- Mg3ZnSeTe3 (R3m, no. 160): PET-OMAD-S (machine-learned potential) Voigt–Reuss–Hill shear modulus 12.82 GPa, Young's modulus (Voigt–Reuss–Hill average) 34.74 GPa, single-crystal elastic constant C11 61.14 GPa, single-crystal elastic constant C12 30.99 GPa, single-crystal elastic constant C13 27.74 GPa, single-crystal elastic constant C33 64.71 GPa
- WC-type MoN (P-6m2): PET-OMAD-S (machine-learned potential) Voigt–Reuss–Hill shear modulus 120.4 GPa, Young's modulus (Voigt–Reuss–Hill average) 321.6 GPa, single-crystal elastic constant C11 484.7 GPa, single-crystal elastic constant C12 195.0 GPa, single-crystal elastic constant C13 259.9 GPa, single-crystal elastic constant C33 565.7 GPa [experiment: MoN (P63mc): shear modulus 190 GPa (ultrasonic sound velocities)]
- Mg3Y2Sc (P4/mmm): PET-OMAD-S (machine-learned potential) Voigt–Reuss–Hill shear modulus 22.08 GPa, Young's modulus (Voigt–Reuss–Hill average) 56.47 GPa, single-crystal elastic constant C11 53.21 GPa, single-crystal elastic constant C12 36.85 GPa, single-crystal elastic constant C13 37.49 GPa, single-crystal elastic constant C33 53.00 GPa
- ScZn3GaS6 (R3m): PBEsol Voigt–Reuss–Hill shear modulus 27.92 GPa, Young's modulus (Voigt–Reuss–Hill average) 74.05 GPa, single-crystal elastic constant C11 117.5 GPa, single-crystal elastic constant C12 52.44 GPa, single-crystal elastic constant C13 48.32 GPa, single-crystal elastic constant C33 106.9 GPa
- Mo4WRu (P4/mmm): MACE-MPA-0 (machine-learned potential) Voigt–Reuss–Hill shear modulus 82.94 GPa, Young's modulus (Voigt–Reuss–Hill average) 227.1 GPa, single-crystal elastic constant C11 387.2 GPa, single-crystal elastic constant C12 249.8 GPa, single-crystal elastic constant C13 236.6 GPa, single-crystal elastic constant C33 383.3 GPa
- K2NaLiSSe (Pmm2, no. 25): PET-MAD-S 1.6+D3(BJ) (machine-learned potential) Voigt–Reuss–Hill shear modulus 14.82 GPa, Young's modulus (Voigt–Reuss–Hill average) 37.72 GPa, Poisson's ratio (Voigt–Reuss–Hill average) 0.272, longitudinal wave speed c_L in a polycrystal 4.375 km s⁻¹, shear sound speed (polycrystalline) 2.447 km s⁻¹, θ_D from the mean sound velocity 279.2 K
- Al2Se3 (Imm2, no. 44): PET-OMAD-S (machine-learned potential) Voigt–Reuss–Hill shear modulus 22.14 GPa, Young's modulus (Voigt–Reuss–Hill average) 52.88 GPa, Poisson's ratio (Voigt–Reuss–Hill average) 0.194, longitudinal wave speed c_L in a polycrystal 3.848 km s⁻¹, shear sound speed (polycrystalline) 2.371 km s⁻¹, θ_D from the mean sound velocity 268.0 K
- KLiWO4 (I-4, no. 82): PET-OMat-S (machine-learned potential) Voigt–Reuss–Hill shear modulus 13.33 GPa, Young's modulus (Voigt–Reuss–Hill average) 32.60 GPa, single-crystal elastic constant C11 47.50 GPa, single-crystal elastic constant C12 12.98 GPa, single-crystal elastic constant C13 12.99 GPa, single-crystal elastic constant C33 19.64 GPa
- Ca2MgTe3 (Cc, no. 9): MACE-MPA-0 (machine-learned potential) Voigt–Reuss–Hill shear modulus 7.90 GPa, Young's modulus (Voigt–Reuss–Hill average) 21.79 GPa, Poisson's ratio (Voigt–Reuss–Hill average) 0.379, longitudinal wave speed c_L in a polycrystal 3.525 km s⁻¹, shear sound speed (polycrystalline) 1.555 km s⁻¹, θ_D from the mean sound velocity 151.2 K
- BaMgAu2In2 (P-3m1): PET-MAD-S 1.6 (machine-learned potential) Voigt–Reuss–Hill shear modulus 19.61 GPa, Young's modulus (Voigt–Reuss–Hill average) 52.96 GPa, single-crystal elastic constant C11 107.6 GPa, single-crystal elastic constant C12 68.31 GPa, single-crystal elastic constant C13 30.67 GPa, single-crystal elastic constant C33 77.40 GPa
- Ba5SrO2Se4 (C2/m): SevenNet-l3i5 (machine-learned potential) Voigt–Reuss–Hill shear modulus 17.18 GPa, Young's modulus (Voigt–Reuss–Hill average) 44.27 GPa, Poisson's ratio (Voigt–Reuss–Hill average) 0.288, longitudinal wave speed c_L in a polycrystal 3.442 km s⁻¹, shear sound speed (polycrystalline) 1.878 km s⁻¹, θ_D from the mean sound velocity 196.7 K
- Mg4VSbAs6 (Cm, no. 8): PBEsol Voigt–Reuss–Hill shear modulus 9.45 GPa, Young's modulus (Voigt–Reuss–Hill average) 26.63 GPa, Poisson's ratio (Voigt–Reuss–Hill average) 0.409, longitudinal wave speed c_L in a polycrystal 4.007 km s⁻¹, shear sound speed (polycrystalline) 1.572 km s⁻¹, θ_D from the mean sound velocity 179.0 K
- Al8CuIr3 (P422): PET-OMAD-S (machine-learned potential) Voigt–Reuss–Hill shear modulus 46.23 GPa, Young's modulus (Voigt–Reuss–Hill average) 115.6 GPa, highest zone-center phonon frequency of the computed cell 399.5 cm⁻¹, Poisson's ratio (Voigt–Reuss–Hill average) 0.251
- LiTaIrIn (F-43m, no. 216): PET-OMat-S (machine-learned potential) Voigt–Reuss–Hill shear modulus 73.60 GPa, Young's modulus (Voigt–Reuss–Hill average) 192.3 GPa, single-crystal elastic constant C11 228.3 GPa, single-crystal elastic constant C12 133.8 GPa, single-crystal elastic constant C44 99.10 GPa, Poisson's ratio (Voigt–Reuss–Hill average) 0.306
- CsLaTl2I6 (R3, no. 146): SevenNet-0 (machine-learned potential) Voigt–Reuss–Hill shear modulus 1.58 GPa, Young's modulus (Voigt–Reuss–Hill average) 4.45 GPa, single-crystal elastic constant C11 11.80 GPa, single-crystal elastic constant C12 9.31 GPa, single-crystal elastic constant C13 7.34 GPa, single-crystal elastic constant C33 8.47 GPa
- In7P2As2Sb3 (I-4m2): PET-MAD-S 1.6 (machine-learned potential) Voigt–Reuss–Hill shear modulus 24.38 GPa, Young's modulus (Voigt–Reuss–Hill average) 63.27 GPa, single-crystal elastic constant C11 89.12 GPa, single-crystal elastic constant C12 24.78 GPa, single-crystal elastic constant C13 41.67 GPa, single-crystal elastic constant C33 74.16 GPa
- V3W5 (Im-3m, no. 229): PET-OMat-S (machine-learned potential) Voigt–Reuss–Hill shear modulus 82.13 GPa, Young's modulus (Voigt–Reuss–Hill average) 222.4 GPa, single-crystal elastic constant C11 388.1 GPa, single-crystal elastic constant C12 187.0 GPa, single-crystal elastic constant C44 71.73 GPa, Poisson's ratio (Voigt–Reuss–Hill average) 0.354
- Y2Pt3PdAl2 (P3m1): PET-OMAD-S (machine-learned potential) Voigt–Reuss–Hill shear modulus 46.07 GPa, Young's modulus (Voigt–Reuss–Hill average) 123.2 GPa, single-crystal elastic constant C11 197.0 GPa, single-crystal elastic constant C12 113.3 GPa, single-crystal elastic constant C13 86.28 GPa, single-crystal elastic constant C33 173.6 GPa
- RbKAu2Se2 (P-3m1, no. 164): PET-OMat-S+D3(BJ) (machine-learned potential) Voigt–Reuss–Hill shear modulus 19.85 GPa, Young's modulus (Voigt–Reuss–Hill average) 50.81 GPa, single-crystal elastic constant C11 100.3 GPa, single-crystal elastic constant C12 55.79 GPa, single-crystal elastic constant C13 11.65 GPa, single-crystal elastic constant C33 41.89 GPa
- Sc2Ni2Si (Immm): SevenNet-l3i5 (machine-learned potential) Voigt–Reuss–Hill shear modulus 42.32 GPa, Young's modulus (Voigt–Reuss–Hill average) 115.2 GPa, Poisson's ratio (Voigt–Reuss–Hill average) 0.361, longitudinal wave speed c_L in a polycrystal 6.216 km s⁻¹, shear sound speed (polycrystalline) 2.897 km s⁻¹, θ_D from the mean sound velocity 389.5 K
- BeMg3SeTe3 (P3m1, no. 156): PET-MAD-S 1.6 (machine-learned potential) Voigt–Reuss–Hill shear modulus 16.88 GPa, Young's modulus (Voigt–Reuss–Hill average) 44.55 GPa, single-crystal elastic constant C11 63.78 GPa, single-crystal elastic constant C12 30.09 GPa, single-crystal elastic constant C13 25.38 GPa, single-crystal elastic constant C33 82.77 GPa
- CuIn3P2Se2 (P-4m2, no. 115): PBEsol Voigt–Reuss–Hill shear modulus 26.54 GPa, Young's modulus (Voigt–Reuss–Hill average) 70.02 GPa, single-crystal elastic constant C11 108.0 GPa, single-crystal elastic constant C12 33.75 GPa, single-crystal elastic constant C13 53.16 GPa, single-crystal elastic constant C33 85.53 GPa
- Sc4O2SbTe (P-6m2, no. 187): SevenNet-0 (machine-learned potential) Voigt–Reuss–Hill shear modulus 32.12 GPa, Young's modulus (Voigt–Reuss–Hill average) 86.52 GPa, single-crystal elastic constant C11 107.5 GPa, single-crystal elastic constant C12 66.93 GPa, single-crystal elastic constant C13 87.36 GPa, single-crystal elastic constant C33 208.8 GPa
- SrAg2PbCl6 (R-3, no. 148): PBEsol Voigt–Reuss–Hill shear modulus 7.17 GPa, Young's modulus (Voigt–Reuss–Hill average) 19.62 GPa, single-crystal elastic constant C11 33.05 GPa, single-crystal elastic constant C12 19.34 GPa, single-crystal elastic constant C13 20.90 GPa